Calculated properties

compound  symmetry  system  measured  theory  remark  result
MgI2  R-3m  +3% (0001) biaxial strain, out-of-plane dimension fixed  -  PBEsol+D3(BJ)  without LO-TO splitting  ω_max(Γ) 267 1/cm
Ti2CaBaO6  Imm2  -  -  PBEsol  without LO-TO splitting  ω_max(Γ) 800 1/cm
NbW3S2Se6  P3m1  +3.6% biaxial strain in the (0001) plane  -  r²SCAN+D3(BJ)  -  a 3.423 Å; lattice parameter c 25.29 Å; crystal density 7.654 g/cm³; mean nearest-neighbour distance 2.534 Å; distance from selenium to the closest atom in its first coordination shell 2.556 Å; d_max from Se to its first coordination shell 2.590 Å
Zn2As2O7  C2/m  (010) in-plane biaxial strain of +1%  -  PBEsol  -  me* 0.27 m_e
TaNbCo6  P-6m2  -  -  PBEsol  -  a 5.098 Å; lattice parameter c 4.093 Å; crystal density 11.31 g/cm³; mean nearest-neighbour distance 2.448 Å; distance from niobium to the closest atom in its first coordination shell 2.550 Å; d_max from Nb to its first coordination shell 2.566 Å
GaMn2B2  Cmmm  -  -  PBEsol  -  magnetic moment 0.15 μB per atom
MoSSe  -  free-standing 2D crystal  -  HSE06@PBE  -  computed direct band gap 2.341 eV
LaScO3  P3m1  -  LaScO3 (Pnma): band gap 6.0 eV (onset of optical conductivity)  HSE03  -  computed band-gap energy 4.85 eV
VTlCaO4  P2_12_12_1  -  -  PBE+U  -  largest local magnetic moment (spin contribution) 0.000 μB
MgO  Fm-3m  (001) in-plane biaxial strain of -1.2%  unstrained MgO (rock-salt, Fm-3m): band gap 7.8 eV (approximate)  PBE0@PBE  -  computed band-gap energy 7.05 eV
GaAlSb2  P-4m2  -  -  optB88-vdW  -  cell volume per atom 30.3 Å³/atom
GaIn2ScO6  R3  (0001) in-plane biaxial strain of +1%  -  PBE  -  cell volume per atom 12.3 Å³/atom
Sn2In2O7  C2/m  at 6 GPa  -  PET-OMAD-S (machine-learned potential)  -  cell volume per atom 13.8 Å³/atom
β-Si3N4  -  -  highest zone-centre phonon 1045 cm⁻¹ (beta, ceramic, 300 K, micro-Raman)  PBEsol  without LO-TO splitting  ω_max(Γ) 1043 1/cm
HfAl2PbO6  Imm2  -  -  HSE06@PBE  -  computed band-gap energy 4.56 eV
Al2CuNi  P4/mmm  (001) in-plane biaxial strain of -1%  -  PBE  -  a 2.898 Å; lattice parameter c 6.001 Å; crystal density 5.805 g/cm³; mean nearest-neighbour distance 2.519 Å; distance from nickel to the closest atom in its first coordination shell 2.499 Å; d_max from Ni to its first coordination shell 2.499 Å
In10NiGd2  I4/mmm  -  -  PBE+U  -  magnetic moment 1.14 μB per atom
cubic perovskite MnTlF3  -  -  ordered moment 4.9 μB (cubic perovskite, for Mn, 4.2 K, neutron diffraction)  PBEsol  -  largest local magnetic moment (spin contribution) 4.477 μB
cubic ZrBaO3  Pm-3m  starting from the Pm-3m structure  smallest direct gap 5.3 eV (cubic perovskite, Γ-Γ)  GW (G0W0@PBE)  -  computed direct band gap 4.821 eV
vacancy-ordered double perovskite TiCs2Cl6  -  -  TiCs2Cl6 (Fm-3m): optical gap 2.54 eV (film, optical absorption onset)  PBEsol  -  computed band-gap energy 2.23 eV
Ni2V4O9F3  Amm2  -  -  PBE+U  -  largest local magnetic moment (spin contribution) 1.790 μB
Bi3SbTe6  R3m  (0001) in-plane biaxial strain of -2.4%  -  PBE+D3(BJ)  doubtful: the gap is so narrow that the bands may be inverted  me* 0.14 m_e
CdMg2Ba3B3O9F3  R3  -  -  PBE  -  E_f -2.79 eV per atom
cotunnite (PbCl2)  Pnma  (010) in-plane biaxial strain of +1.5%  -  r2SCAN  doubtful  me* 0.90 m_e
CdHgSSe  Pmm2  -  -  PBEsol  -  E_f -0.40 eV per atom
Pb2ZrTiO6  P4/mmm  -  -  MACE-MPA-0 (machine-learned potential)  -  softest optical mode frequency at q = 0 (negative if unstable) -214.6 1/cm
MnTiB  Fmmm  -  -  PBEsol  -  crystal density 6.287 g/cm³; mean nearest-neighbour distance 2.222 Å; a 4.370 Å; b 7.130 Å; lattice parameter c 7.704 Å; ⟨d⟩ from the Ti site to its 15 NNs 2.586 Å
tetragonal TiPbO3  P4mm  uniaxial strain ε = +1.2% along [100]  -  PBE  -  total energy per atom referenced to zero strain 0.743 meV/atom; σ_uniaxial (tensile > 0) 1.398 GPa
AlB7P8  Pmm2  at 1 GPa  -  rev-vdW-DF2  -  cell volume per atom 16.3 Å³/atom
NbWSSe3  P3m1  +2% biaxial strain in the (0001) plane  -  vdW-DF  -  computed band-gap energy 0.00 eV
AlB5N6  R32  -  -  PBE+D3(BJ)  -  me* 1.03 m_e
Ce2SnSiO8  I-4m2  +1% biaxial strain in the (110) plane  -  PBE  -  out-of-plane strain normal to (110) -1.362 %